First-principles data

| Compound | Space group | System | Method | Volume [Å³/atom] | lab value |
|---|---|---|---|---|---|
| orthorhombic Zr4BN | Imma, no. 74 | - | r²SCAN | 18 | - |
| tetragonal Nb3Se2 | I4/mmm, no. 139 | - | vdW-DF-cx | 19 | - |
| orthorhombic ZnCu2GeTe2S2 | Pmn2_1, no. 31 | - | HSEsol | 22 | - |
| monoclinic HgCu2GeTeS3 | Cm, no. 8 | - | HSE | 22 | - |
| rhombohedral AlBi15La16O48 | R3, no. 146 | - | B3LYP | 20 | - |
| hexagonal BaTiO3 | P63/mmc | - | r²SCAN | 13 | volume = 13.21 Å³/atom (296 K, diffraction) |
| tetragonal Zn5TeSe4 | I-4m2, no. 119 | - | r2SCAN+rVV10 | 24 | - |
| RbPrB12Cl | Imm2 | no spin | r²SCAN | 12 | - |
| Ti7SnV16O32 | I-42m | - | r2SCAN+U | 11 | - |
| SrAs3 | C2/m | - | HSE | 26 | - |
| rhombohedral PtCaF6 | R-3, no. 148 | - | r²SCAN | 15 | volume = 14.64 Å³/atom (diffraction) |
| WBe8Ge7As16 | I-4 | - | r²SCAN | 20 | - |
| orthorhombic Ir5Y6 | Immm, no. 71 | - | r²SCAN | 22 | - |
| CuCr2Se4 | Fd-3m | - | r²SCAN | 20 | volume = 19.72 Å³/atom (293 K, diffraction) |
| pyrite-type CuS2 | - | - | r²SCAN | 16 | volume = 16.17 Å³/atom (diffraction) |
| Mn4FeGa | C2/m | - | r²SCAN | 13 | - |
| Cu2MgSiS4 | Pmn21 | - | HSE06+D3 | 18 | volume = 18.83 Å³/atom (293 K, diffraction) |
| trigonal Pr3SeS2 | P-3m1, no. 164 | - | r2SCAN+rVV10 | 25 | - |
| Co2AlSi2 | P-3m1 | - | r²SCAN | 12 | - |
| triclinic LaI4 | P-1, no. 2 | - | r2SCAN+rVV10 | 43 | - |
| Sm2MnRhO6 | P21/c | - | HSE | 12 | - |
| tetragonal Sn3Be8RhSi4As16 | I-4, no. 82 | - | r2SCANh | 20 | - |
| orthorhombic Ni3Dy2Si5 | Ibam, no. 72 | - | r²SCAN | 15 | - |
| hexagonal ZrHf | P-6m2, no. 187 | - | r2SCAN+rVV10 | 23 | - |
| rhombohedral Hf5ScN6 | R-3m, no. 166 | - | r²SCAN | 12 | - |
| monoclinic Ga2Ag2TeS3 | C2, no. 5 | - | r2SCAN+rVV10 | 23 | - |
| monoclinic AlGa3Zr3 | C2/m, no. 12 | - | r2SCAN+rVV10 | 18 | - |
| Mg4Te3Se | Pmm2 | - | HSE06+D3 | 30 | - |
| orthorhombic SnAg2Te2Se | Cmc2_1, no. 36 | - | r2SCAN+rVV10 | 31 | - |
| monoclinic GaY6Se2S3 | C2/m, no. 12 | - | r2SCAN+rVV10 | 23 | - |
| tetragonal Ni7Fe5 | P4/mmm, no. 123 | - | r²SCAN | 11 | - |
| Ti2NbC2 | C2/m | - | r²SCAN | 12 | - |